Computed values

- cubic CuZnAs [F-43m], ε_biax = -2% in the (001) plane: PET-MAD-S 1.6 (machine-learned potential) volume per atom 16.4 A^3/atom
- monoclinic ZnGeO2 [Cm]: vdW-DF-cx m_e* 1.40 m_0
- Y2Ni2O5 [Pbam]: PBE+U calculated band gap on the k-point mesh, which may exceed the true gap (0 if below 0.1 eV) 2.79 eV
- orthorhombic Mn2Co2N [Cmmm]: PBE (remark: doubtful: it includes the strain energy of another functional's geometry) ΔE_f -0.11 eV/atom
- ZrO2 [P42/nmc], -1.5% uniaxial strain along [001]: PBEsol volume per atom 11.0 A^3/atom [observed: unstrained ZrO2 (P42/nmc): volume 11.13 Å³/atom (diffraction)]
- hexagonal sodium antimonide: PET-OMat-S (machine-learned potential) lowest q = 0 optical phonon frequency ν_opt (minus sign if imaginary) 41.42 cm^-1
- γ′-Ni3Al [Pm-3m]: PBE near-Fermi-level density of states (DOS, window half-width ≈ 0.2 eV) 0.873 states/eV per atom, average band velocity magnitude at E_F 2.405 10⁵ m/s, DOS spin polarization near E_F -46.28 %, polycrystalline shear modulus in the Voigt-Reuss-Hill approximation 85.65 GPa, isotropic Young's modulus in the Voigt–Reuss–Hill (VRH) scheme 221.8 GPa, C11 241.9 GPa [observed: shear modulus 77.3 GPa (L1_2), Young's modulus 203.1 GPa (L1_2), C11 224.3 GPa (cubic L12, single crystal)]
- β-sodium disulfide, ε_biax = +1% in the (0001) plane: GLLB-SC m_e* 0.61 m_0